| Compound | Space group | System | Method | Remark | Result | observed |
|---|---|---|---|---|---|---|
| Ag6Au2Mn | P-1 | - | HISS | - | near-Fermi-level density of states (DOS, window half-width ≈ 0.2 eV) 0.239 states/eV per atom; spin polarization near the Fermi level -5.64 %; largest local spin magnetic moment μ_spin 4.624 μB | - |
| Mn3As2O8 | P-1 | - | r²SCAN | not the ground state | net magnetic moment μ 1.15 Bohr magnetons per atom | - |
| TiB2 | P6/mmm | on the lattice of CrB2 | PBEsol | - | near-Fermi-level density of states (DOS, window half-width ≈ 0.2 eV) 0.089 states/eV per atom; G_VRH 367.7 GPa; aggregate Young's modulus Y (VRH) 854.2 GPa; C11 915.8 GPa; C12 125.5 GPa; C13 244.1 GPa | unstrained TiB2 (P6/mmm): shear modulus 263 GPa (isotropic average), Young's modulus 560 GPa (298 K), C11 654.4 GPa (single crystal, 300 K), C12 48.98 GPa (single crystal, 300 K), C13 93 GPa (single crystal, dynamic resonance) |
| Pt2NbSSe5 | P3m1 | - | rev-vdW-DF2 | - | mean atomic volume 21.2 Å3/atom | - |
| HfGe3 | Cmcm | - | MACE-MPA-0 (machine-learned potential) | - | heat of formation -0.30 eV per atom | - |
| trirutile Cr2TeO6 | - | without spin polarization | WC | doubtful: it includes the strain energy of another functional's geometry | energy referenced to the state obtained from a ferromagnetic (FM) initial guess 611.0 meV per Cr atom | - |
| Co3AlSc2 | R-3m | at the lattice parameters of Sc2FeCo3 | SevenNet-l3i5 (machine-learned potential) | - | C44 32.14 GPa; Poisson's ratio (Hill) 0.386; longitudinal sound speed in the polycrystalline material 5.915 km s⁻¹; polycrystalline transverse sound velocity 2.550 km s⁻¹; Debye temperature ΘD from the average sound velocity 358.7 K | - |
| Ag3Pt | Pm-3m | at p = 4 GPa | TPSS | - | mean atomic volume 16.1 Å3/atom | - |